Q: What does HSE06 give for Ga2AlInP4 in Pm (remark: doubtful: it includes the strain energy of another functional's geometry)?
A: The energy of mixing ΔE_mix (reference states: GaAlP2 and GaInP2, both in space group Pm) is 10.69 meV atom⁻¹.

Q: What does WC give for a substitutional Al impurity (Al_Si) in Si-I (1 out of 54) (remark: doubtful)?
A: The M_tot per cell is 0.002 μ_B and the largest local magnetic moment (spin contribution) is 0.000 μ_B.

Q: What does AM05 give for the (001) surface of Sr2AgO4 in I4/mmm (6.2 Å film) (remark: doubtful)?
A: The DOS within ~0.2 eV of EF is 0.229 states/eV per atom.

Task: estimate the HSE06 result for a sheet of rhombohedral CrBr3 (number of layers: 2).
Answer: electron affinity (EA) 4.51 eV

Task: estimate the PBEsol result for LuYO3 in C2/m.
Answer: formation enthalpy -3.61 eV atom⁻¹

Task: estimate the r2SCAN result for Ca3AsCl3 in Pm-3m.
Answer: cell length a 5.751 Å
When Ca3AsCl3 (Pm-3m) is measured, a = 5.76 Å.

Q: What does PBE+D3(BJ) give for CuSnO2 in P4mm?
A: The V/N is 15.1 Å³/atom.

Task: estimate the HSE06@PBE result for the ordered Ga0.75Al0.25N(010) surface in Cm (8.0-Å-thick slab).
Answer: ionization potential 6.62 eV

Q: What does r2SCAN give for the Fe(001) surface in Fm-3m (8.5-Å-thick slab) (remark: doubtful)?
A: The DOS within ~0.2 eV of EF is 2.145 states/eV per atom.

Task: estimate the MACE-MPA-0 (machine-learned potential) result for PdNiSi2 in P2_1/m (remark: without LO-TO splitting).
Answer: highest optical phonon frequency at Γ 352 cm^-1

Task: estimate the r2SCAN result for the Al2CS(11-20) surface in R3m (6.9-Å-thick slab).
Answer: ionization potential 4.99 eV

Q: What does MACE-MPA-0 (machine-learned potential) give for Ca2N in R-3m?
A: The formation enthalpy is -0.79 eV atom⁻¹.